Calculated properties

## ScMnC2 [Amm2, #38], double counting: fixed, bands: r2scan, kelvin: 600
r²SCAN+DMFT at 600 K with a fixed double counting, paramagnetic results
E_g (DMFT, paramagnetic): 0.0 eV
largest persistent on-site moment along one axis in the paramagnetic DMFT solution: 0.90 Bohr magnetons
largest instantaneous local magnetic moment along one axis from DMFT: 2.11 Bohr magnetons

## LiMoSiO4 [Pnma, #62], double counting: following, bands: r2scan, kelvin: 600
r²SCAN+DMFT at 600 K, paramagnetic results
E_g (DMFT, paramagnetic): 2.5 eV
largest persistent on-site moment along one axis in the paramagnetic DMFT solution: 2.84 Bohr magnetons
largest instantaneous local magnetic moment along one axis from DMFT: 2.98 Bohr magnetons

## Mg4(BH4)(BO3)2F [P2]
diffusion Monte Carlo on cohesion (with LDA's fixed nodes) results
diffusion Monte Carlo cohesive energy: 5.04 eV atom⁻¹

## SbCN2S2F6 [P-1, #2]
hybrid DFT (HSE06) results
calculated minimum direct band gap: 3.47 eV

## CoNiB [Ima2, #46], (110) face
DFT (r2SCAN) results
specific surface energy: 2.56 J/m²

## MgS2O6F2 [P-3], (0001) surface
r²SCAN+rVV10 results
ionisation energy: 8.66 eV

## SrPdIn4 [Cmcm, #63]
the RPA on formation and cohesion (on r²SCAN's orbitals) results
RPA atomization energy per atom: 3.00 eV atom⁻¹

## CuAlSnF7 [P212121, #19]
r²SCAN+rVV10 results
ρ_calc: 4.28 g/cm³
E_hull (compound itself excluded from the hull): 129 meV/atom
cohesion energy: 4.54 eV atom⁻¹

## Ca3ZrO5 [P63/mmc, #194]
DFT (r2SCAN) results
magnetic moment: 0.00 μB per atom

## Tl2Cd3Te4 [P-4m2, #115]
r²SCAN+rVV10 results
magnetic moment: 0.00 μB per atom

## B1 RbCl, nonmagnetic calculation
DFT (r2SCAN) results
volume: 36.2 Å³/atom
measured: RbCl (Fm-3m): volume = 35.63 Å³/atom (diffraction)

## LuTiO3 [Pnma, #62]
a test of r²SCAN+U's magnetic order (no splitting calculated) results
remark: not an altermagnet
average altermagnetic spin splitting (HSE06): 0.000 eV

## ZnIn2P2Te [Imm2, #44]
r²SCAN+rVV10 results
ρ_calc: 5.11 g/cm³
E_hull (compound itself excluded from the hull): 5 meV/atom
cohesion energy: 3.17 eV atom⁻¹

## Cs4CuAlTe4 [I222, #23], (100) face
DFT (r2SCAN) results
specific surface energy: 0.16 J/m²

## Zn2Ga2O5 [Cmc21, #36]
DFT (r2SCAN) results
ρ_calc: 6.18 g/cm³
E_hull (compound itself excluded from the hull): 47 meV/atom
cohesion energy: 4.42 eV atom⁻¹

## ZrVZn [Pmma, #51]
DFT (r2SCAN) results
largest atomic magnetic moment: 1.24 Bohr magnetons
magnetization: 0.00 T
magnitude of the spin polarization at the Fermi level: 0.00 %